Computed values

PET-OMAD-S+D3(BJ) (machine-learned potential) run on Al2SeS [R3m, No. 160], biaxial ε_∥ = +1.2%, (0001) plane finished: V/N = 22 Å3/atom
r²SCAN run on SbAs [R3m] finished: V/N = 26 Å3/atom [lab value: SbAs (R-3m): volume 25.35 Å³/atom (diffraction)]
PBEsol+D3(BJ) run on Ga2SeS [P6_3mc, No. 186], biaxial ε_∥ = -1%, (0001) plane finished: V/N = 22 Å3/atom
SevenNet-0 (machine-learned potential) run on TaNbO4 [Cmmm, No. 65], pressure: 12 GPa finished: V/N = 12 Å3/atom
GGA-PBEsol run on tetragonal SrWO4, pressure: 8 GPa finished: V/N = 13 Å3/atom
MACE-MPA-0 (machine-learned potential) run on GeSi3O8 [Immm, No. 71], pressure: 8 GPa finished: V/N = 8 Å3/atom
MACE-MPA-0 (machine-learned potential) run on Co2Ni3Cu2 [R3m, No. 160], biaxial ε_∥ = -3%, (0001) plane finished: V/N = 11 Å3/atom
LDA run on WSiC2 [P3m1, No. 156], uniaxial strain ∥ [11-20]: +1% finished: V/N = 11 Å3/atom
GGA-PBEsol run on V2SiN2S2 [P-6m2], -0.8% biaxial strain in the (0001) plane finished: V/N = 11 Å3/atom
PET-OMat-S (machine-learned potential) run on CoAg2Cu5 [P3m1], -1.5% uniaxial strain along [1-100] finished: V/N = 13 Å3/atom
MACE-MPA-0 (machine-learned potential) run on TiNb2N3 [P-3m1, No. 164] finished: V/N = 10 Å3/atom
GGA-PBEsol run on Fe3GaB [Pm-3m, No. 221], spin polarization neglected finished: V/N = 10 Å3/atom
CHGNet 0.3.0 (machine-learned potential) run on HfMoSe4 [P4/mmm, No. 123] finished: V/N = 23 Å3/atom
r²SCAN run on Hg3Sb [Pmmm] finished: V/N = 27 Å3/atom
GGA-PBE run on Nb5VN3 [Cm], +1.5% biaxial strain in the (001) plane finished: V/N = 13 Å3/atom
GGA-PBE run on WGeSi [I4mm, No. 107], biaxial ε_∥ = +1%, (001) plane finished: V/N = 15 Å3/atom
GGA-PBE run on NaCdP [P6_3mc, No. 186] finished: V/N = 26 Å3/atom
GGA-PBE run on NiHg2Al4 [Cmcm, No. 63] finished: V/N = 18 Å3/atom
LDA run on Pb2SnS3 [I4/mmm], at 1 GPa finished: V/N = 24 Å3/atom
r²SCAN run on cubic perovskite RbCaF3 finished: V/N = 18 Å3/atom [lab value: volume 17.56 Å³/atom (diffraction)]
LDA run on Sm2YCdZn4 [R-3m, No. 166], uniaxial strain ∥ [0001]: -1% finished: V/N = 20 Å3/atom
GGA-PBE run on rock-salt PbTe [Fm-3m] finished: V/N = 35 Å3/atom [lab value: volume 33.90 Å³/atom (diffraction)]
GGA-PBEsol run on In3Al3AsSb5 [Pmm2, No. 25], biaxial ε_∥ = +2%, (001) plane finished: V/N = 31 Å3/atom
GGA-PBEsol run on PX-phase PbTiO3, biaxial ε_∥ = +2.25%, (001) plane finished: V/N = 15 Å3/atom [lab value: unstrained PbTiO3 (I4/m): volume 14.65 Å³/atom (293 K, diffraction)]
GGA-PBE run on PbSi3C2Ge2 [Cmm2, No. 35], uniaxial strain ∥ [001]: -1% finished: V/N = 17 Å3/atom
PBEsol+D3 run on MgZnCl4 [C2/m], +0.8% biaxial strain in the (100) plane finished: V/N = 21 Å3/atom
GGA-PBE run on Al4P2AsSb [Amm2] finished: V/N = 24 Å3/atom
PET-OMat-S+D3(BJ) (machine-learned potential) run on GaBP2 [R3m, No. 160], biaxial ε_∥ = -1.5%, (0001) plane finished: V/N = 15 Å3/atom
PET-OMat-S (machine-learned potential) run on Ni2PtCuAl2 [P-4m2], at 20 GPa finished: V/N = 14 Å3/atom
GGA-PBE run on Pb2HfSnO6 [Pmm2] finished: V/N = 14 Å3/atom
GGA-PBEsol run on Ag3Sb [Pmm2, No. 25] finished: V/N = 19 Å3/atom [lab value: volume 18.69 Å³/atom (diffraction)]
GGA-PBEsol run on HfZrO4 [Cmmm], -1% biaxial strain in the (001) plane finished: V/N = 12 Å3/atom